1. monoclinic Pt₂P₃N (P2₁): r2SCAN meta-GGA mean atomic volume 14.2 Å³ per atom
2. tetragonal TaTi₅Rh₂ (P4̄m2): MACE-MPA-0 (machine-learned potential) shear modulus (VRH average) 22.26 GPa, Young's modulus (Voigt–Reuss–Hill average) 63.59 GPa, C11 167.2 GPa, C12 146.6 GPa, C13 128.9 GPa, C33 182.5 GPa
3. monoclinic Na₂AcBiSe₄ (P2/m): r2SCAN meta-GGA calculated minimum direct band gap 2.130 eV
4. rhombohedral Li₄CuBr₅ (R3m): vdW-DF-cx mean atomic volume 25.1 Å³ per atom
5. trigonal VTi₂S₃Se₃ (P3m1): rVV10 mass per unit volume 4.328 g/cm3, average nearest-neighbor distance 2.483 angstrom, unit-cell edge length a 3.453 angstrom, lattice parameter c 17.83 angstrom, mean bond length between the Ti site and its 6 nearest neighbours 2.475 angstrom
6. rhombohedral Rh₂PtNiAl₄ (R3̄m), +1.5% shear strain between [1-100] and [0001]: HSEsol calculated electronic band gap 0.00 eV
7. cubic TaAg₂In (F4̄3m): WC mean density of states in a window of roughly ±0.2 eV centred on E_F 0.664 states/eV per atom, ⟨v_F⟩ 3.012 10⁵ m/s
8. trigonal SrAg₂S₂ (P3̄m1): HLE16 conduction-band effective mass 0.29 m₀
9. ZnBiP (I212121): r2SCAN meta-GGA mass per unit volume 7.107 g/cm3, average nearest-neighbor distance 2.492 angstrom, unit-cell edge length a 4.589 angstrom, b 7.168 angstrom, lattice parameter c 8.676 angstrom, mean bond length between the Bi site and its 4 nearest neighbours 2.772 angstrom
10. RbHgAlF6 (P312): DFT (PBEsol) C33 28.53 GPa, C44 11.57 GPa, Voigt-Reuss-Hill Poisson ratio ν_VRH 0.343, longitudinal sound speed in the polycrystalline material 3.231 km/s, transverse sound velocity v_t of the polycrystalline aggregate 1.579 km/s, Debye temperature Θ_D from the average sound velocity 203.2 K
11. tetragonal BiAlPAs (P4̄m2), on the lattice of TlAlPAs: DFT (PBEsol) (remark: without LO-TO splitting) highest phonon wavenumber at q = 0 (without LO–TO splitting) 449 cm-1
12. hexagonal VS₂ (P6₃/mmc), on the lattice of NbS2: r2SCAN+D3(BJ) (remark: without LO-TO splitting) highest phonon wavenumber at q = 0 (without LO–TO splitting) 390 cm-1; vs experimental value: unstrained VS2 (P-3m1): highest zone-centre phonon = 390 cm⁻¹ (powder, 5 K, far-infrared absorption in a CsI pellet)
13. orthorhombic YSc₂Rh₃Ni₃In₃ (Imm2): SG4 mean density of states in a window of roughly ±0.4 eV centred on E_F 0.649 states/eV per atom, energy of mixing ΔE_mix (reference states: ScRhNiIn and YRhNiIn, both in space group F4̄3m) 3.420 meV per atom
14. monoclinic V₃Zn₆Al₂Ga (C2/m): AM05 mean density of states in a window of roughly ±0.4 eV centred on E_F 0.424 states/eV per atom
15. cubic BaSrCaFeO₆ (F4̄3m): r2SCAN meta-GGA mean density of states in a window of roughly ±0.2 eV centred on E_F 0.366 states/eV per atom, spin polarization near E_F -99.90 %, highest spin moment of any atom 2.395 μB
16. hexagonal SnSTe (P6₃mc), +1% uniaxial strain along [1-100]: PBEsol+D3(BJ) calculated electronic band gap 0.00 eV
17. monoclinic BiSbTe₃ (P2₁/m): HSE06 hybrid DFT calculated electronic band gap 0.80 eV
18. hexagonal NbN (P6̄2m): OFR2 mean density of states in a window of roughly ±0.4 eV centred on E_F 0.167 states/eV per atom
19. NbTa2Mo3 (Cmm2): SevenNet-l3i5 (machine-learned potential) (remark: without LO-TO splitting) highest phonon wavenumber at q = 0 (without LO–TO splitting) 218 cm-1
20. tetragonal NaTaN₂ (I4̄2d): DFT-LDA (remark: doubtful: it includes the strain energy of another functional's geometry) ΔH_f -1.10 eV atom⁻¹
21. monoclinic ordered CuInTe₁.₅S₀.₅ (C2): r2SCAN meta-GGA (remark: without LO-TO splitting) highest phonon wavenumber at q = 0 (without LO–TO splitting) 276 cm-1
22. trigonal LiIrTe₂ (P3̄m1): TASK harmonic average of the effective mass of holes over crystal directions 0.384 m₀
23. Rb4AuI2Cl (P2/m): r2SCAN meta-GGA mean atomic volume 44.6 Å³ per atom
24. cubic MgPdCuGa (F4̄3m): BLYP ΔH_f -0.42 eV atom⁻¹